Simulation summary

Calculations on wurtzite InSb with DFT-r2SCAN yield a lattice parameter along the a axis of 4.624 Å, a unit-cell parameter c of 7.610 Å, a theoretical density of 5.574 g/cm3, a mean nearest-neighbour distance of 2.837 Å, a shortest Sb–neighbor distance in the first coordination shell of 2.837 Å and a maximum distance from Sb to its first-shell neighbors of 2.847 Å. As measured, InSb (P63mc) has a = 4.571, c = 7.522 Å (nanostructure, X-ray diffraction). As measured, InSb (zincblende, F-43m) has a density of 5780 kg/m³ (298 K).
With DFT-r2SCAN, we obtain for WPd7 (space group I4/mmm) (at a pressure of 1.5 GPa) a lattice parameter along the a axis of 3.923 Å, a unit-cell parameter c of 15.46 Å, a theoretical density of 12.97 g/cm3, a mean nearest-neighbour distance of 2.717 Å, a shortest Pd–neighbor distance in the first coordination shell of 2.698 Å and a maximum distance from Pd to its first-shell neighbors of 2.833 Å.
With DFT-r2SCAN, we obtain for Cd3ZnS2Se2 (space group P3m1) a lattice parameter along the a axis of 4.146 Å, a unit-cell parameter c of 13.76 Å, a theoretical density of 5.064 g/cm3 and a mean nearest-neighbour distance of 2.518 Å.
With r2SCAN+rVV10, we obtain for HfZrSnSe6 (space group P312) a lattice parameter along the a axis of 6.580 Å, a unit-cell parameter c of 6.267 Å, a theoretical density of 6.093 g/cm3 and a mean nearest-neighbour distance of 2.683 Å.
Calculations on beta-NaFeO2-type MgSiN2 with DFT-HSE06 yield a lattice parameter along the a axis of 5.263 Å, a unit-cell parameter b of 6.443 Å, a unit-cell parameter c of 4.978 Å, a theoretical density of 3.163 g/cm3, a mean nearest-neighbour distance of 1.819 Å and a shortest N–neighbor distance in the first coordination shell of 1.729 Å. As measured, it has a = 5.272, b = 6.473, c = 4.986 Å (300 K, time-of-flight neutron powder diffraction, on the paper's own axes) and a density of 3.12 g/cm³ (X-ray density, X-ray powder diffraction).
With DFT-HSE06, we obtain for CuAgAl2Te4 (space group P1) (+3% isotropic strain within the (001) plane) a lattice parameter along the a axis of 7.778 Å, a unit-cell parameter b of 7.778 Å, a unit-cell parameter c of 8.551 Å, a theoretical density of 5.015 g/cm3, a mean nearest-neighbour distance of 2.624 Å and a shortest Al–neighbor distance in the first coordination shell of 2.530 Å.
Calculations on Cl (space group Pbca) (at 6 GPa) with HSE06+D3 yield a lattice parameter along the a axis of 6.589 Å, a unit-cell parameter b of 6.450 Å, a unit-cell parameter c of 8.111 Å, a theoretical density of 2.733 g/cm3, a mean nearest-neighbour distance of 1.962 Å and a shortest Cl–neighbor distance in the first coordination shell of 1.962 Å. Experiment gives Cl (solid, Cmce) at ambient pressure a density of 2.09 g/cm³ (solidified gas).
Calculations on Sc4Bi3Se (space group Cmmm) (at a pressure of 4.5 GPa) with DFT-r2SCAN yield a lattice parameter along the a axis of 8.184 Å, a unit-cell parameter b of 11.54 Å, a unit-cell parameter c of 4.074 Å, a theoretical density of 7.643 g/cm3, a mean nearest-neighbour distance of 2.848 Å and a shortest Sc–neighbor distance in the first coordination shell of 2.807 Å.